[hybrid DFT (HSE06)] Ge2NiPtSi2Zr4 in Cm, #8: theoretical band gap Eg = 0.0 eV
[DFT (r2SCAN)] Ir7Zr in Fm-3m, #225, +1% uniaxial strain along [110]: average DOS within approximately ±0.2 eV of the Fermi level = 0.706 states/eV per atom, total energy per atom referenced to zero strain = 2.304 meV per atom, uniaxial stress (tension positive) = 4.931 GPa
[DFT (r2SCAN)] CaIrPtSn4Sr in Amm2, #38: first-shell Sr bond distance (max.) = 3.627 Å
[DFT-PBEsol] Fe2Pd7Pt3 in C2/m, #12, +5.4% shear strain between [010] and [100]: average DOS within approximately ±0.4 eV of the Fermi level = 1.040 states/eV per atom, spin polarization ratio near the Fermi energy = -22.25 %, largest local spin magnetic moment μ_spin = 3.304 μ_B, total energy per atom referenced to zero strain = 12.26 meV per atom, τ_shear = 5.085 GPa
[hybrid DFT (HSE06)] Cd3GeO4 in P1, #1: strong optical absorption onset E_onset at 10 μm⁻¹ = 3.232 eV, optical reflectivity at a wavelength of 589 nm = 15.91 %, n(589 nm) = 2.327, imaginary part of the refractive index at 589 nm = 0.001, n(193 nm) = 1.503, imaginary part of the refractive index at 193 nm = 0.838
[DFT (r2SCAN)] FeMn4Pd4 in C2/m, #12 (remark: not the ground state; doubtful: it relaxed to a cell whose proportions differ from the given one's by over 8%): magnetization M = 2.4 μB per atom
[hybrid DFT (HSE06)] PbSn2Se3 in Immm, +0.75% biaxial strain in the (001) plane: theoretical band gap Eg = 0.0 eV
[MACE-MPA-0 (machine-learned potential)] Ca2LiZn3Al4 in P-4m2: Voigt–Reuss–Hill shear modulus = 23.66 GPa, Young's modulus E in the Hill approximation = 61.13 GPa, elastic stiffness coefficient c11 = 66.22 GPa, elastic stiffness coefficient c12 = 38.24 GPa, elastic stiffness coefficient c13 = 40.42 GPa, elastic stiffness coefficient c33 = 70.58 GPa
[PET-OMat-S (machine-learned potential)] K4P2Pt in R-3m, #166: V/N = 35 Å³/atom
[hybrid DFT (HSE06)] alpha-P2W, +3.38% shear strain between [010] and [100]: theoretical band gap Eg = 0.0 eV [experiment: unstrained P2W (Cmc21): band gap = 0 eV (a metal, no gap)]
[hybrid DFT (HSE06)] Mn3Sn in P6_3/mmc, #194, +1.2% shear strain between [0001] and [1-100]: theoretical band gap Eg = 0.0 eV
[hybrid DFT (HSE06)] AuY2Zn3 in P4mm, #99: theoretical band gap Eg = 0.0 eV
[PET-OMat-S (machine-learned potential)] SbSc3Te2 in C2/c, #15: V/N = 26 Å³/atom
[hybrid DFT (HSE06)] MgSe2Te4Zn5 in P3m1, #156, +2.25% uniaxial strain along [1-100], other dimensions held: theoretical band gap Eg = 1.6 eV
[r²SCAN+rVV10] Zr3AlN in Cmcm, +3% uniaxial strain along [010]: average DOS within approximately ±0.2 eV of the Fermi level = 0.551 states/eV per atom, total energy per atom referenced to zero strain = 8.055 meV per atom, uniaxial stress (tension positive) = 4.769 GPa
[BLYP] SnCd2STe2 in Imm2: average DOS within approximately ±0.2 eV of the Fermi level = 0.194 states/eV per atom
[HSE06+D3] F2N2O6Ti in P-3m1, #164: theoretical band gap Eg = 3.0 eV
[PET-OMat-S (machine-learned potential)] Al6Cu6Ti in Immm, #71 (remark: without LO-TO splitting): highest phonon wavenumber at q = 0 (without LO–TO splitting) = 360 cm⁻¹
[DFT (r2SCAN)] AlCo4SnZr4 in C2/m, #12: formation energy per atom = -0.4 eV atom⁻¹
[DFT (r2SCAN)] 27R-CSi: effective mass of electrons = 0.39 m_e [experiment: CSi (alpha, wurtzite, P63mc): electron mass = 0.6 m_e (300 K)]
[DFT (r2SCAN)] Co5IrSc6 in Cmmm, #65, +4.5% uniaxial strain along [001]: magnetization M = 0.1 μB per atom
[DFT (r2SCAN)] NiPd4Ru4 in I4/mmm, #139, +3% uniaxial strain along [001]: unit-cell parameter a = 8.072 Å, lattice parameter c = 3.886 Å, mass per unit volume = 11.66 g/cm3, average nearest-neighbor distance = 2.607 Å, shortest Ni–X distance (X in the first shell) = 2.711 Å, first-shell Ni bond distance (max.) = 2.779 Å
[DFT (r2SCAN)] Al2O4Sr in P2_1, #4, -1.5% biaxial strain in the (100) plane: unit-cell parameter a = 5.227 Å, lattice parameter b = 8.681 Å, lattice parameter c = 8.325 Å, mass per unit volume = 3.622 g/cm3, average nearest-neighbor distance = 1.857 Å, shortest O–X distance (X in the first shell) = 1.741 Å [experiment: Al2O4Sr (P21): a = 8.447, b = 8.816, c = 5.163 Å (diffraction, on the paper's own axes)]
[DFT (r2SCAN)] B2NSb, two-dimensional (2D) nanosheet: VBM depth below vacuum = 4.7 eV
[TM] CoPd5 in Cmmm, #65: magnetization M = 0.6 μB per atom
[DFT-PBEsol] Ni8CuAu3 in P-6m2, at 3 GPa (remark: doubtful): magnetization M = 0.3 μB per atom
[GAM] CoPbS2 in P4/nmm, #129, spins ferromagnetic (remark: doubtful): largest local spin magnetic moment μ_spin = 0.601 μ_B
[rev-vdW-DF2] Ga2S4Zn in P-3m1, #164: formation energy per atom = -0.7 eV atom⁻¹
[DFT (r2SCAN)] BiNbO4 in P-1, #2, -1% biaxial strain in the (010) plane (remark: doubtful): hole conductivity effective mass (directional harmonic mean) = 1.274 m_e
[hybrid DFT (HSE06)] Fe2Mn5Ni7 in P4/mmm, #123, +3.6% biaxial strain in the (001) plane, other dimensions held: magnetization M = 2.4 μB per atom
[DFT-PBEsol] Ni7W in P-6m2, #187, +3% uniaxial strain along [1-100]: V/N = 11 Å³/atom
[DFT (r2SCAN)] CaGeN4SiZn in I-4, #82, +1% biaxial strain in the (001) plane: V/N = 12 Å³/atom